{"compound": "cristobalite silicon dioxide(100) slab", "space_group": "P4₁2₁2", "system": "t_film = 10.1 Å", "method": "DFT (PBE)", "computed Eg^dir [eV]": 2.522, "experiment": "bulk SiO2 (P42/mnm): optical gap 8.75 eV (single crystal, 290 K, optical absorption threshold)"}
{"compound": "Ga₃PAs₂(100) slab", "space_group": "Pmn2₁", "system": "t_film = 4.0 Å", "method": "PBEsol+D3(BJ)", "computed Eg^dir [eV]": 1.854}
{"compound": "corundum-type gallia(0001) slab", "system": "t_film = 4.5 Å", "method": "PBE0@PBE", "computed Eg^dir [eV]": 4.695, "experiment": "bulk Ga2O3 (α (corundum), R-3c): smallest direct gap 5.3 eV"}
{"compound": "InAlS₃ (indium aluminum sulfide)", "space_group": "Cm", "system": "2D form, 2-layer", "method": "PBE+D3", "computed Eg^dir [eV]": 1.785}
{"compound": "SnGeSb₄Te₈", "space_group": "P2/m", "system": "2D form, layer number N = 1", "method": "rev-vdW-DF2", "computed Eg^dir [eV]": 0.799}
{"compound": "InGaPAs", "space_group": "R3m", "system": "(11-20) surface, 8.3 Å film", "method": "PBEsol+D3(BJ)", "computed Eg^dir [eV]": 1.322}
{"compound": "CaBaS₂ (calcium barium sulfide)", "space_group": "R-3m", "system": "(11-20)-oriented surface, t_film = 6.3 Å", "method": "HSE06@PBE", "computed Eg^dir [eV]": 2.509}
{"compound": "barium telluride", "system": "thin (110)-oriented layer, thickness ≈ 10 Å", "method": "HSE06@PBE", "computed Eg^dir [eV]": 2.483}
{"compound": "Y₂Si₃N₄O₃ melilite", "method": "LAK", "computed Eg^dir [eV]": 4.133}
{"compound": "Ba₂AgSb (barium silver antimonide)", "space_group": "Fm-3m", "system": "(110)-oriented surface, t_film = 11.8 Å", "method": "DFT (PBE)", "computed Eg^dir [eV]": 0.478}
{"compound": "MgGeN2", "space_group": "P3m1", "system": "(11-20) surface, 9.6 Å film", "method": "PBE+D3", "computed Eg^dir [eV]": 0.876, "experiment": "MgGeN2 (Pna21): band gap 4.28 eV (film, optical transmittance)"}
{"compound": "ZnCd₂SeTe₂(010) slab", "space_group": "Imm2", "system": "t_film = 10.9 Å", "method": "PBE0@PBE", "computed Eg^dir [eV]": 2.631}